Calculated properties

formula & space group & system & experiment & method & remark & result \\
\hline
ZrAl3-type Pd3Tl & I4/mmm & - & - & r2SCAN & - & net spin moment 0.00 μB/atom \\
CrNi2Ir & Imma, no. 74 & - & - & r2SCAN & - & theoretical density 12.35 g/cm^3; decomposition energy ΔEd (compound minus competing phases) 59 meV atom⁻¹; cohesive energy 5.05 eV/atom; electronic DOS g(EF) 1.02 per eV per atom \\
AuGeN & P21/m, no. 11 & - & - & r2SCAN & - & formation energy per atom -0.04 eV/atom \\
MnZr3N5 & Cm, no. 8 & - & - & r2SCAN & - & theoretical density 5.49 g/cm^3; cohesive energy 6.40 eV/atom \\
TaCoAs2 & Pnma, no. 62 & - & - & PBEsol & - & theoretical density 10.28 g/cm^3; decomposition energy ΔEd (compound minus competing phases) 209 meV atom⁻¹; electronic DOS g(EF) 0.54 per eV per atom \\
La4Y2O9 & C2/m, no. 12 & - & - & r2SCAN & - & theoretical density 6.10 g/cm^3; decomposition energy ΔEd (compound minus competing phases) 20 meV atom⁻¹; cohesive energy 7.03 eV/atom \\
Mg9N2Te6 & P-4m2 & - & - & r2SCAN+rVV10 & - & net spin moment 0.00 μB/atom \\
Hf2TiN & Immm, no. 71 & (103) slab & - & r2SCAN & - & specific surface energy 1.92 J m⁻² \\
AlF3 & R3m, no. 160 & - & AlF3 (R-3c): volume = 10.90 Å³/atom (diffraction) & r2SCAN & - & mean atomic volume 13.2 Å³ per atom \\
Pt3AlO2 & P3m1 & (0001) surface & - & r2SCAN & - & specific surface energy 1.44 J m⁻² \\
MgTa2Mn & P4/mmm & - & - & r2SCAN & - & formation energy per atom 0.06 eV/atom \\
Co2BeSi & Fm-3m, no. 225 & - & - & r2SCAN & - & compression modulus 241 GPa \\
ZnSi2O5 & P21, no. 4 & - & - & r2SCAN & - & formation energy per atom -2.67 eV/atom \\
Tl3ScO3 & C2/m & - & - & r2SCAN & - & net spin moment 0.00 μB/atom \\
Lu2Fe9B & P6/mmm, no. 191 & - & - & r2SCAN & - & largest atomic magnetic moment 2.70 Bohr magnetons; magnetization 1.44 T; abs(P(EF)) 40 %; magnetic energy difference ΔE = E_other − EFM (lowest-energy other order) 14.4 meV per magnetic atom \\
MgTaO3 & P21/c, no. 14 & - & - & r2SCAN & - & formation energy per atom -2.95 eV/atom \\
Y4CoSi2 & Pm, no. 6 & - & - & r2SCAN & - & theoretical density 4.82 g/cm^3; decomposition energy ΔEd (compound minus competing phases) 45 meV atom⁻¹; cohesive energy 4.95 eV/atom; electronic DOS g(EF) 0.50 per eV per atom \\
Fe9Ti3O16 & C2, no. 5 & - & - & r2SCAN+U & - & theoretical density 4.85 g/cm^3; decomposition energy ΔEd (compound minus competing phases) 15 meV atom⁻¹ \\
CuMnGeO4 & Pnma, no. 62 & - & - & r2SCAN+U & - & mean atomic volume 11.6 Å³ per atom \\
TiSn3Sb5 & C2/m, no. 12 & - & - & r2SCAN+rVV10 & the magnetic order is undecided & largest atomic magnetic moment 0.48 Bohr magnetons; magnetization 0.00 T; abs(P(EF)) 0.00 %; magnetic energy difference ΔE = E_other − EFM (lowest-energy other order) -8 meV per magnetic atom \\
Sn6Ge & P-1, no. 2 & - & - & r2SCAN & - & net spin moment 0.00 μB/atom \\
Y2SbTe2 & Ibam, no. 72 & (100) slab & - & r2SCAN & - & WF 4.65 eV \\
V2AlAs3 & Amm2, no. 38 & - & - & r2SCAN+rVV10 & - & net spin moment 0.00 μB/atom \\
SiTeSe & P21/c, no. 14 & - & - & r2SCAN+rVV10 & - & theoretical density 4.17 g/cm^3; decomposition energy ΔEd (compound minus competing phases) 15 meV atom⁻¹; cohesive energy 3.62 eV/atom \\